compound & space group & theory & result \\
\hline
(010) orthorhombic CO$_{2}$Ta$_{2}$Ti surface & Amm2 & r2SCAN & work function 4.1 eV \\
triclinic Ga$_{11}$Li$_{5}$Sb$_{6}$Se$_{12}$Si & P1 & r2SCAN+rVV10 & G 24 GPa; Young's modulus E 61 GPa \\
MgAgAs-type DyPdSb & - & r2SCANh & formation energy from the elements -1.3 eV/atom \\
hexagonal AsB$_{3}$Ca$_{9}$O$_{9}$Sb$_{2}$ & P6$_{3}$/mcm & HSE06 & theoretical E$_{g}$^SOC 2.89 eV \\
(211) orthorhombic rubidium cyanate surface & Ima2 & r2SCAN & specific surface energy 0.2 J m-2 \\
trigonal C$_{3}$Mg$_{5}$Nb$_{2}$O$_{6}$Ti$_{2}$ & P-3m1 & r2SCAN & formation energy from the elements -2.2 eV/atom \\
Na5Ca7Co4N12 & Pm & HSE06 & theoretical min. direct gap 1.56 eV \\
triclinic BrCdF$_{15}$Pd$_{7}$ & P1 & r2SCAN0 & density 6.38 g/cm3 \\
cubic Bi$_{4}$GeS$_{8}$ & F-43m & r2SCAN & G 9 GPa; Young's modulus E 26 GPa \\
monoclinic Cu$_{2}$GeSe$_{2}$Te & Cc & the study of doping limits (r2SCAN+rVV10, against HSE06's band edges) & p-type Fermi-level pinning energy above the valence-band maximum -0.51 eV; n-type pinning energy below the CBM 0.28 eV \\
cubic As$_{7}$BiGa$_{8}$ & F-43m & r2SCAN & G 43 GPa; Young's modulus E 107 GPa \\
monoclinic Cd$_{6}$STe$_{5}$ & Cm & r2SCAN & electronic contribution to the dielectric constant from r2SCAN 7.26 \\
rhombohedral GeSc$_{2}$Te$_{4}$ & R-3m & HSE06 & theoretical band gap E$_{g}$ 1.2 eV \\
(101) tetragonal Fe$_{8}$Sc$_{3}$Ta surface & P-4m2 & r2SCAN & specific surface energy 2.4 J m-2 \\
Li2CaMgAl2N4 & P-1 & PBEsol ΔSCF, scaled to measurement & estimated position of the lowest-energy 4f–5d absorption of trivalent cerium 1.83 eV \\
tetragonal GePd$_{8}$S & P-4 & r2SCAN+rVV10 & magnetic moment per atom 0.0 μ_B/atom \\
Cu2BeSiTeSe3 & Pc & HSEsol & theoretical band gap E$_{g}$ 2.2 eV \\
Ba5Ta2O9(O2) & Cmcm & HSE06 & theoretical min. direct gap 4.52 eV; theoretical E$_{g}$^SOC 4.47 eV \\
triclinic Al$_{2}$BaF$_{2}$Mg$_{3}$O$_{10}$Si$_{2}$ & P-1 & HSE06 & theoretical min. direct gap 7.01 eV \\
orthorhombic CaRhSn$_{2}$ & Cmcm & r2SCAN & formation energy from the elements -0.7 eV/atom \\
SiTe2 & I-43m & HSE06 & theoretical min. direct gap 2.24 eV \\
trigonal Al$_{2}$C$_{3}$Ta$_{4}$ & P-3m1 & r2SCAN & magnetic moment per atom 0.0 μ_B/atom \\
hexagonal hafnium disulfide & P6$_{3}$mc & r2SCAN+D4 & volume 23 Å^3/atom \\
hexagonal Fe$_{3}$Ni$_{9}$P$_{7}$Zn$_{2}$ & P-6 & r2SCAN & G 41 GPa; Young's modulus E 113 GPa \\